First-principles data

[HSE06 hybrid DFT] NiCoFe6 (space group P4/mmm): magnetic moment = 2.43 μB/atom
[GGA-PBEsol] cubic GaFeMn2, (110) slab, t_film = 6.0 Å (remark: doubtful: the cells may be in different spin or electronic states, so their differences needn't come from the stated change): magnetic moment = 0.66 μB/atom
[r2SCAN+rVV10] Co4Mn (space group I4/m), (110) slab, t_film = 11.6 Å: magnetic moment = 2.20 μB/atom
[HSE06 hybrid DFT] ZnCo3 (space group R-3m), (10-10) slab, t_film = 6.5 Å: magnetic moment = 1.44 μB/atom
[optB86b-vdW] L10 FeNi: magnetic moment = 1.57 μB/atom; vs experiment: Fe0.5Ni0.5 (alloy, Fm-3m): saturation moment per atom = 1.65 μB (magnetisation)
[HSE06 hybrid DFT] FePtNi, (100) film, about 8 Å thick (on the ordered crystal's own axes), with Pd for the outermost Fe: magnetic moment = 1.04 μB/atom
[r2SCAN meta-GGA] NiCo2Ru3 (space group P3m1), (11-20) slab, t_film = 3.9 Å: magnetic moment = 0.91 μB/atom
[HSE06 hybrid DFT] PtNi2F8 (space group C2/m) (remark: not the ground state): magnetic moment = 0.36 μB/atom
[GGA-PBEsol] triclinic CuWO4 (space group P-1), (110) surface, 10.3 Å film (remark: not the ground state; doubtful: two programs disagree under PBEsol): magnetic moment = 0.17 μB/atom
[GGA-PBEsol] MnSc2MgO6 (space group R-3), (11-20) slab, t_film = 5.3 Å: magnetic moment = 0.30 μB/atom
[LDA (VWN)] rhombohedral NdOF (space group R-3m): magnetic moment = 1.00 μB/atom
[r2SCAN meta-GGA] NpSb (space group Fm-3m), (001) surface, 9.2 Å film: magnetic moment = 2.00 μB/atom
[WC] Co3Al4 (space group R3m), (11-20) surface, 5.4 Å film: magnetic moment = 0.50 μB/atom
[vdW-DF-cx] VHf2Se3Te3 (space group Cm): magnetic moment = 0.16 μB/atom
[optPBE-vdW] PdNiCs2C4N4Br2 (space group I4/mmm): magnetic moment = 0.14 μB/atom
[HSE12s] PtTmSb (space group F-43m): magnetic moment = 0.66 μB/atom
[GGA-PBEsol] VBa2SeS3 (space group P21): magnetic moment = 0.14 μB/atom
[HISS] Co2RhRb2S4 (space group Fmmm): magnetic moment = 0.33 μB/atom
[MS-PBEl] CsKUBr6 (space group F-43m): magnetic moment = 0.22 μB/atom
[HSE12s] NiTa2O6 (space group P42/mnm), (100) surface, 7.1 Å film: magnetic moment = 0.22 μB/atom
[GGA-PBEsol] Mo2CrC2 (space group C2/m): magnetic moment = 0.22 μB/atom
[GGA-PBEsol] Au4MnHf (space group P4/mmm), (101) slab, t_film = 9.6 Å: magnetic moment = 0.69 μB/atom
[HSE06 hybrid DFT] PdRh4, (001)-cut slab, ~14 Å slab cut parallel to {110} of the cubic parent structure, with Co occupying the outermost Rh sites: magnetic moment = 1.28 μB/atom
[r2SCAN meta-GGA] V2Co2O7 (space group C2/m), (010) slab, t_film = 4.2 Å: magnetic moment = 0.55 μB/atom